We ran LDA on NiCo2Ge2 (P3m1) and found that its cell parameter a is 3.829 Å, its lattice parameter c is 4.791 Å, its crystallographic density D_x is 8.784 g/cm3, its mean nearest-neighbour distance is 2.306 Å and its shortest interatomic distance is 2.217 Å.

We ran PBE on TiLiKN2 (P-4m2) and found that its cell parameter a is 3.557 Å, its lattice parameter c is 6.119 Å, its crystallographic density D_x is 2.614 g/cm3, its mean nearest-neighbour distance is 2.146 Å and its Ti–neighbour distance averaged over the 4 closest atoms is 1.975 Å.

When the Ge_As defect in BeLiAs (P4/nmm) (site fraction 1/8) is calculated with PBE, the cell parameter a is 3.725 Å, the lattice parameter c is 6.301 Å, the average bond length at the dopant site (4 nearest neighbors) is 2.356 Å and the change in cell volume per atom is -0.241 %.

When GaAl3As4 (P-43m) is calculated with PBEsol, the cell parameter a is 5.677 Å.

When the Cl_O defect in cubic rhenium trioxide (site fraction 1/24) is calculated with PBEsol, the cell parameter a is 3.764 Å, the average bond length at the dopant site (2 nearest neighbors) is 2.311 Å and the change in cell volume per atom is -0.271 %.

When Cs2AgInCl6 (Fm-3m) is measured, a = 10.47 Å (cubic double perovskite (elpasolite), 300 K, powder XRD). We ran PBE on cesium silver indium chloride double perovskite (Fm-3m) and found that its cell parameter a is 10.65 Å, its crystallographic density D_x is 3.851 g/cm3, its mean nearest-neighbour distance is 2.828 Å and its Cs–neighbour distance averaged over the 12 closest atoms is 3.768 Å.

When MgHg2Te3 (I-4m2) is calculated with r2SCAN, the cell parameter a is 4.638 Å, the lattice parameter c is 19.48 Å, the crystallographic density D_x is 6.407 g/cm3, the mean nearest-neighbour distance is 2.820 Å and the Hg–neighbour distance averaged over the 4 closest atoms is 2.848 Å.

When the Zr_Bi defect (site 1 of 2) in a sheet of InBi2SbTe6 (site fraction 1/4) is calculated with r2SCAN, the cell parameter a is 4.337 Å, the b-axis lattice constant is 7.522 Å, the thickness t measured between outermost atomic centres is 7.356 Å, the average bond length at the dopant site (6 nearest neighbors) is 2.939 Å and the change in the in-plane area per atom is -0.497 %.

When AlN (2H, P63mc) is measured, the density is 3.26 g/cm³. We ran PBE on layered hexagonal aluminum nitride and found that its cell parameter a is 3.314 Å, its lattice parameter c is 4.187 Å, its crystallographic density D_x is 3.418 g/cm3, its mean nearest-neighbour distance is 1.914 Å and its shortest interatomic distance is 1.914 Å.

When Ta3CN2 (Amm2) is calculated with PBE, the cell parameter a is 2.937 Å, the b-axis lattice constant is 9.229 Å, the lattice parameter c is 5.219 Å, the crystallographic density D_x is 13.68 g/cm3, the mean nearest-neighbour distance is 2.103 Å and the Ta–neighbour distance averaged over the 3 closest atoms is 2.148 Å.

When In substituting for Sn in Ti2Sn (P63/mmc) (25% In) is calculated with PBEsol, the cell parameter a is 4.691 Å, the lattice parameter c is 5.574 Å, the average bond length at the dopant site (11 nearest neighbors) is 2.917 Å and the change in cell volume per atom is 0.153 %.

As measured, Pt2Si3 (P63/mmc) has a = 3.841, c = 11.924 Å (film, X-ray diffraction). When Pt2Si3 (P63/mmc) is calculated with PBE, the cell parameter a is 3.939 Å and the lattice parameter c is 12.09 Å.